C15 HfNi2 (space group Fd-3m) was studied in r²SCAN, where its atomic volume equals 13.4 A^3/atom. As measured, it has a volume of 13.72 Å³/atom (diffraction). Within PET-OMAD-S (machine-learned potential), the (001) face of Mo1 Si6 W2 (space group C222, No. 21) (13.2 Å film) is found to have a surface formation energy of 1.89 J/m2.